Computed values

CrAsTe in No. 29, (100) slab, 9.4 Å slab | HSE12 | maximum local spin moment 3.368 μ_B
CoSb2O6 in P-31m | DFT (LDA) (remark: not the ground state) | maximum local spin moment 2.543 μ_B; vs expt.: CoSb2O6 (P42/mnm): ordered moment = 3.3 μB (for Co, give or take 0.2, extrapolated to 0 K, by neutron diffraction)
Pd4Co3CuO8 in No. 166 | hybrid DFT (HSE06) | maximum local spin moment 0.967 μ_B
Gd2Si2O7 in No. 14 | vdW-DF2 | maximum local spin moment 6.758 μ_B